Calculated properties

Within r2SCAN, Ni2Co3Pd (P-6m2, hexagonal) (-1.5% biaxial strain in (11-20), no Poisson relaxation) is found to have an average nearest-neighbor distance of 2.440 Å, a minimum distance from Co to its nearest neighbors of 2.423 Å and a longest Co bond length in the first coordination shell of 2.615 Å.
Within PET-OMAD-S+D3(BJ) (machine-learned potential), Sb2S2Te (R-3m, rhombohedral) (biaxially strained by -1.5% in the (0001) plane) is found to have a cell volume per atom of 24.3 Å³/atom.
Within HSE06, GdAgO2 (R-3m, rhombohedral) is found to have a frequency of the highest optical mode at Γ in the computed cell of 598.1 cm⁻¹ and a max. atomic spin moment ms of 6.935 μ_B.
BeMg3TeS3 (R3m, rhombohedral) was studied in HSE06, where its cell volume per atom equals 22.6 Å³/atom.
NbSi (Pm-3m) was studied in MACE-MPA-0 (machine-learned potential), where its cell volume per atom equals 16.4 Å³/atom.
ZrV2O4 (Imma, orthorhombic) was studied in PBEsol, where its longitudinal sound velocity vl (polycrystalline) equals 7.197 km/s, its speed of sound (shear waves, polycrystal) equals 3.297 km/s and its Debye temperature (elastic) equals 512.9 K.
PtCoO2 (R-3m) (+0.75% shear strain between [0001] and [11-20]) was studied in PBEsol, where its near-Fermi-level density of states (DOS, window half-width ≈ 0.2 eV) equals 0.176 states/eV per atom, its mean carrier speed at the Fermi energy equals 6.272 10⁵ m/s, its Drude plasma energy ħω_p averaged over directions equals 4.585 eV, its ρ0λ averaged over transport directions equals 21.54 10⁻¹⁶ Ω m², its total energy per atom referenced to zero strain equals 0.150 meV per atom and its σ_shear equals 0.634 GPa.
Si3Ge2Sn (P3m1, trigonal) was studied in PBEsol, where its enthalpy of formation equals 0.09 eV/atom.
ZnIn4As4Se (R3m, rhombohedral) was studied in GW (G0W0 from r2SCAN), where its calculated direct gap Eg,dir equals 0.608 eV.
Tl2PtBr2Cl4 (I4/mmm, tetragonal) was studied in r2SCAN, where its cell volume per atom equals 27.9 Å³/atom.
Within r2SCAN, ordered Rb0.25K0.5Na0.25Br (P2/m, monoclinic) is found to have a D_calc of 2.985 g cm⁻³, an average nearest-neighbor distance of 3.215 Å, a unit-cell edge length a of 8.005 Å, a b lattice parameter of 4.628 Å, a lattice parameter c of 8.055 Å and an angle between the a and c axes of the conventional cell of 109.3 deg.
Within r2SCAN, LaScNi2Sn2 (P-3m1, trigonal) (under 2 GPa) is found to have a cell volume per atom of 20.5 Å³/atom.
Within PBEsol, HfSnO4 (I4_1/amd, tetragonal) (remark: without LO-TO splitting) is found to have a highest phonon wavenumber at q = 0 (without LO–TO splitting) of 835 cm⁻¹.
Within r2SCAN, BeInAlTe4 (I-4) is found to have a cell volume per atom of 31.1 Å³/atom.
Nb2W (I4/mmm, tetragonal) was studied in r2SCAN, where its D_calc equals 11.89 g cm⁻³, its average nearest-neighbor distance equals 2.790 Å, its unit-cell edge length a equals 3.240 Å, its lattice parameter c equals 9.840 Å and its mean distance between the niobium site and the 14 closest atoms equals 3.009 Å.
Cs3NaS (Pm-3m, cubic) was studied in B3PW91, where its calculated direct gap Eg,dir equals 1.440 eV.
Within HSE06, SnGeBi2Te5 (R3m, rhombohedral) (+2.4% [1-100] uniaxial strain) is found to have a calculated direct gap Eg,dir of 0.403 eV.
Within r2SCAN, AgCuIn4 (P4/mmm, tetragonal) is found to have a cell volume per atom of 22.4 Å³/atom.
Within PET-OMat-S (machine-learned potential), CsCaInBr2Cl4 (C2, monoclinic) is found to have a bulk modulus of 11 GPa.
Within PET-OMAD-S (machine-learned potential), HfOsIrAl (F-43m, cubic) is found to have a cell volume per atom of 15.2 Å³/atom.
Within r2SCAN, ordered CuS0.25Se0.25Te0.5 (P3m1, trigonal) is found to have a min. optical phonon freq. at Γ (imag. as negative) of 34.48 cm⁻¹.
Fe2Pt2Ga (C2/m, monoclinic) was studied in r2SCAN, where its magnetic moment per atom equals 1.29 Bohr magnetons per atom.
Within PBEsol, EuZn3In (I4mm, tetragonal) is found to have a magnetic moment per atom of 1.40 Bohr magnetons per atom.
Ag2SbAlSe4 (I-4, tetragonal) was studied in DD-PBE0, where its calculated direct gap Eg,dir equals 1.873 eV.
In2B2P3As (R3m, rhombohedral) was studied in PBEsol, where its cell volume per atom equals 18.2 Å³/atom.
CuSn3O4 (Amm2) was studied in rVV10, where its enthalpy of formation equals -1.19 eV/atom.
Within HISS, K2Pd3Se4 (Fmmm, orthorhombic) is found to have a calculated band gap of 1.85 eV.
Within PBEsol+SOC, CuAgZnIn (F-43m, cubic) (remark: doubtful) is found to have a mean carrier speed at the Fermi energy of 14.54 10⁵ m/s.
SrPbP (P4/nmm, tetragonal) (under 4.5 GPa) was studied in PBEsol, where its min. optical phonon freq. at Γ (imag. as negative) equals 39.40 cm⁻¹.
Within SOGGA, Li6PO5I (F-43m, cubic) is found to have a min. optical phonon freq. at Γ (imag. as negative) of 121.4 cm⁻¹, a one-third of the trace of the high-frequency dielectric tensor of 3.214, a long-wavelength refractive index n∞ averaged over polarisation directions of 1.793 and an optical anisotropy Δn (ne − no) of 0.000.
Within r2SCAN, Pd3Hg (I4/mmm, tetragonal) (in the unit cell of Pd3In) (remark: without LO-TO splitting) is found to have a highest phonon wavenumber at q = 0 (without LO–TO splitting) of 195 cm⁻¹.
Ba2ZrTiO6 (Fm-3m) (+1.5% uniaxial strain along [111], other dimensions held) was studied in PBEsol, where its calculated band gap equals 2.32 eV. As measured, unstrained Ba2ZrTiO6 (alloy, Pm-3m) has a band gap of 3.3 eV (diffuse reflectance).